[DFT-LDA] VSn [I4/mmm]: density of states within about 0.2 eV of the Fermi level = 0.720 states/eV per atom, mean Fermi velocity = 3.160 10⁵ m/s, energy relative to the P6/mmm structure = 12.04 meV/atom
[DFT (PBEsol)] Ti3Zn2Ga [P4/mmm], -1.5% biaxial strain in the (001) plane: density of states within about 0.2 eV of the Fermi level = 0.951 states/eV per atom, energy relative to the unstrained cell = 3.024 meV/atom, mean in-plane stress, positive in tension = -2.200 GPa
[vdW-DF2] Ge5C [P3m1]: density of states within about 0.2 eV of the Fermi level = 0.132 states/eV per atom
[WC] VRuCoSi₃ [R3m], +2% biaxial strain in (0001), no Poisson relaxation: density of states within about 0.2 eV of the Fermi level = 0.770 states/eV per atom
[OFR2] ZrTiPt [Imma]: density of states within about 0.2 eV of the Fermi level = 0.935 states/eV per atom
[WC] D03 Fe₃Ge, -1.2% [111] uniaxial strain: density of states within about 0.2 eV of the Fermi level = 0.839 states/eV per atom, mean Fermi velocity = 3.317 10⁵ m/s, spin polarisation near the Fermi level = -25.44 %, largest spin moment on one atom = 2.525 μB; vs expt.: unstrained Fe3Ge (Pm-3m): ordered moment = 2.2 μB (for Fe, magnetization and Mossbauer spectroscopy)
[TM] B11 TiCu, +4.5% shear deformation between [100] and [001]: density of states within about 0.2 eV of the Fermi level = 0.606 states/eV per atom, mean Fermi velocity = 3.734 10⁵ m/s, energy relative to the unstrained cell = 8.919 meV/atom, shear stress = 4.360 GPa
[HSE06 hybrid DFT] Zr2AlN [R-3m]: density of states within about 0.2 eV of the Fermi level = 0.299 states/eV per atom, mean Fermi velocity = 5.190 10⁵ m/s
[MS-PBEl] In₄N₂PAs [Pm], +2.25% shear deformation between [010] and [001]: density of states within about 0.2 eV of the Fermi level = 0.137 states/eV per atom
[r²SCAN-L] CdLaYAl [F-43m], on the lattice of MgLaYAl: density of states within about 0.2 eV of the Fermi level = 0.756 states/eV per atom, mean Fermi velocity = 3.119 10⁵ m/s
[optB86b-vdW] CdPt₅As [P4/mmm]: density of states within about 0.2 eV of the Fermi level = 0.463 states/eV per atom
[OFR2] PtCu2Al4 [Cmmm]: density of states within about 0.2 eV of the Fermi level = 0.187 states/eV per atom
[DFT (PBEsol)] NbTa2W3 [Amm2]: density of states within about 0.2 eV of the Fermi level = 0.682 states/eV per atom, shear modulus (Hill average) = 83.73 GPa, Young's modulus (Hill average) = 226.5 GPa, Drude plasma energy (mean over directions) = 7.293 eV, resistivity times mean free path, ρλ (mean over directions) = 7.210 10⁻¹⁶ Ω m², Poisson's ratio (Hill average) = 0.352
[PBEsol+SOC] TiAlC₂ [P6̄m2]: density of states within about 0.2 eV of the Fermi level = 0.595 states/eV per atom
[HSE06 hybrid DFT] AgBi₃Se₆ [P1̄]: density of states within about 0.2 eV of the Fermi level = 0.187 states/eV per atom
[r2SCAN meta-GGA] Pt2LiB [P-3m1]: density of states within about 0.2 eV of the Fermi level = 0.228 states/eV per atom, mean Fermi velocity = 6.530 10⁵ m/s, Drude plasma energy (mean over directions) = 4.916 eV, Drude plasma energy (in the basal plane) = 5.393 eV, Drude plasma energy (along c) = 3.785 eV, resistivity times mean free path, ρλ (mean over directions) = 17.04 10⁻¹⁶ Ω m²
[DFT-LDA] TiTe2 [P63/mmc]: density of states within about 0.2 eV of the Fermi level = 0.794 states/eV per atom
[rSCAN] FeV [Pm-3m], -3% biaxial strain in the (001) plane (remark: doubtful): density of states within about 0.2 eV of the Fermi level = 0.931 states/eV per atom, mean Fermi velocity = 3.609 10⁵ m/s, spin polarisation near the Fermi level = 31.94 %, largest spin moment on one atom = 2.142 μB, energy relative to the unstrained cell = 16.03 meV/atom, mean in-plane stress, positive in tension = -8.021 GPa; vs expt.: unstrained FeV (Pm-3m): ordered moment = 0.91 μB (for Fe, ordered alloy, average Fe moment)
[HSE06 hybrid DFT] Ag₄SnIn [P4/mmm]: density of states within about 0.2 eV of the Fermi level = 0.286 states/eV per atom
[r²SCAN+rVV10] BaCrF₆ [R3̄m], under biaxial strain of -1% in the (0001) plane (remark: doubtful: the run may have ended in a false, metastable or unconverged electronic or spin state): density of states within about 0.2 eV of the Fermi level = 0.623 states/eV per atom, spin polarisation near the Fermi level = 100 %
[DFT (PBEsol)] α-tin [Fd3̄m], pressurized to 1 GPa: density of states within about 0.2 eV of the Fermi level = 0.058 states/eV per atom
[SOGGA] ordered HfSe₁.₅Te₀.₅ [P3m1], -2.25% uniaxial deformation along [11̄00], cell otherwise fixed: density of states within about 0.2 eV of the Fermi level = 0.197 states/eV per atom
[LDA (VWN)] NiAlAs [F4̄3m], constrained to the NiAlP lattice: density of states within about 0.2 eV of the Fermi level = 0.204 states/eV per atom, mean Fermi velocity = 5.866 10⁵ m/s, largest spin moment on one atom = 0.000 μB
[optB86b-vdW] Rh₄CuAl₅ [P6̄m2]: density of states within about 0.2 eV of the Fermi level = 0.618 states/eV per atom